At the HSE06 hybrid DFT level, Na1 Rh1 S2 in P$\bar{3}$m1, #164 shows a computed electronic band gap of 2.11 eV.
According to r2SCAN meta-GGA, Co3 Ge4 Ir1 La4 in I$\bar{4}$2m, #121 has a heat of formation of -0.66 eV/atom.
At the HSE06 hybrid DFT level, Hf3 N3 Ti1 in R3m, #160 shows a computed electronic band gap of 0.00 eV.
At the HSE06 hybrid DFT level, Ir3Rh in Pm-3m shows a cell volume per atom of 13.8 A^3/atom.
At the HSE06 hybrid DFT level, Br1 La1 O1 in P4/nmm, #129 (remark: doubtful: it relaxed to a cell whose proportions differ from the given one's by over 8%) shows a computed lowest direct band-gap energy E$_{dir}$ of 5.490 eV. As measured, Br1 La1 O1 (P4/nmm) has an optical gap of 5.35 eV (powder, diffuse reflectance edge).
At the PBEsol+U level, Be2 Hg1 Te4 Zn1 in P3m1, #156 (remark: doubtful) shows a direction-averaged optical dielectric constant of 9.222 and a static refractive index n(0) averaged over directions of 3.037.
At the r2SCAN meta-GGA level, Al3NPAs in P3m1 (+1% uniaxial strain along [1-100]) shows a cell volume per atom of 17.7 A^3/atom.
According to r²SCAN+D3(BJ), Cl1 H1 Hg1 in P1, #1 has a bulk modulus B of 8 GPa.
According to B3PW91, Al4 As4 B1 N1 in R3m, #160 has a cell volume per atom of 18.3 A^3/atom.
According to HSE06 hybrid DFT, N3 Ti1 W2 in P6$_3$mc, #186 has a density of electronic states g(E) within roughly 0.4 eV on either side of the Fermi level of 0.415 states/eV per atom.
According to MACE-MPA-0 (machine-learned potential), C2 Mo1 Sc2 in C2/c, #15 has a cell volume per atom of 13.8 A^3/atom.
At the r2SCAN meta-GGA level, Ge5 Si3 W4 in Imm2, #44 shows a cell volume per atom of 14.4 A^3/atom.
According to HSE06+BSE, CsNa2SbS4 in I-42m has a binding energy E$_b$ of the lowest-energy direct exciton of 1.350 eV and an energy of the first bright exciton of 2.729 eV.
At the r2SCAN meta-GGA level, B5N3Sb2 in Imm2 shows a cell volume per atom of 11.1 A^3/atom.
According to DFT-LDA, Ag2 Cl6 Cs1 Y1 in R$\bar{3}$, #148 (remark: doubtful) has a hole eff. mass (directional harmonic avg.) of 2.761 m_0.
At the HSE06 hybrid DFT level, Lu3 O12 Sc3 Ta1 in R3, #146 (remark: doubtful: the average over energy may be far from the value at the Fermi level itself, and can even change the other way) shows a density of electronic states g(E) within roughly 0.4 eV on either side of the Fermi level of 0.468 states/eV per atom.
According to PET-MAD-S 1.6 (machine-learned potential), F3 Fr1 K2 in P$\bar{3}$m1, #164 ([0001] axis strained uniaxially by +1.2%) (remark: without LO-TO splitting) has a highest phonon wavenumber at q = 0 (without LO–TO splitting) of 251 1/cm.
At the DFT (PBEsol) level, Ba1 F6 Mo1 in R$\bar{3}$, #148 shows a cell volume per atom of 23.0 A^3/atom.
According to DFT (PBEsol), Ge1 Pd8 Si3 in I4mm, #107 has a bulk modulus B of 185 GPa.
At the LDA (VWN) level, Ge2 Hg1 Ni1 Y1 in I$\bar{4}$m2, #119 (fixed YNiHgSi$_2$ cell) shows a density of electronic states g(E) within roughly 0.2 eV on either side of the Fermi level of 0.249 states/eV per atom.
At the vdW-DF3-opt2 level, Ag1 Al1 Sr1 Zn2 in Imm2, #44 (remark: doubtful: it includes the strain energy of another functional's geometry) shows a heat of formation of -0.26 eV/atom.
According to PBEsol+D3(BJ), Cs1 Hg1 Na1 Se2 in I$\bar{4}$m2, #119 has a heat of formation of -0.87 eV/atom.
At the HSE06 hybrid DFT level, Bi1 F1 O2 Pb1 in P2$_1$/m, #11 shows a computed lowest direct band-gap energy E$_{dir}$ of 3.482 eV.
According to DD-r²SCANH+SOC, Ga2 Se1 Te1 in P$\bar{6}$m2, #187 ([11$\bar{2}$0] axis strained uniaxially by +1.2%) has a computed lowest direct band-gap energy E$_{dir}$ of 1.032 eV. As measured, GaTe0.5Se0.5 (alloy, monoclinic, C2/m) has a band gap of 1.8 eV (nanostructure, photoluminescence).
According to DFT (PBEsol), Al4P2AsSb in Pmm2 (at 0.5 GPa) (remark: without LO-TO splitting) has a highest phonon wavenumber at q = 0 (without LO–TO splitting) of 403 1/cm.
At the DFT (PBEsol) level, In1 S2 Sc1 in P6$_3$/mmc, #194 shows an aggregate shear-wave velocity V$_S$ of 2.773 km/s and a Debye temperature from elastic constants of 329.9 K.
At the HSEsol level, Mg1 Ni2 Pd3 in P$\bar{3}$m1, #164 shows a total magnetic moment per atom of 0.45 μ_B/atom.
According to HSE06+D3(BJ), ZrTiS4Br3Cl in P1 has a hole eff. mass (directional harmonic avg.) of 1.534 m_0, a Hill-averaged shear modulus G$_H$ of 16.25 GPa, a VRH Young's modulus of 40.64 GPa, a max. Γ phonon freq. (computed cell) of 597.1 1/cm, an energy relative to the composition-weighted average of Zr$_2$S$_4$Br$_3$Cl and Ti$_2$S$_4$Br$_3$Cl in their P1 forms of 5.109 meV/atom and a ν$_H$ of 0.250.
According to PBE0, S3 Sb2 Sc2 Se1 Te2 in Cm, #8 (remark: doubtful: it includes the strain energy of another functional's geometry) has an energy relative to the composition-weighted average of SbScSe$_2$Te and SbScS$_2$Te in their Cm forms of 18.61 meV/atom.
According to HSEsol, Cl2 Hf1 I4 Rb2 in C2/m, #12 has a cell volume per atom of 37.1 A^3/atom.
According to HSE06 hybrid DFT, Al1 As3 Ga4 N2 in R3m, #160 ((0001) in-plane biaxial strain of -0.5%) has a computed electronic band gap of 0.00 eV.
According to PBE0, Al1 As4 Ga1 In4 P2 in Cm, #8 (under biaxial strain of +1.5% in the (001) plane, other dimensions fixed) (remark: doubtful: the k-mesh, or the interpolation on it, may be too coarse) has a computed electronic band gap of 1.29 eV.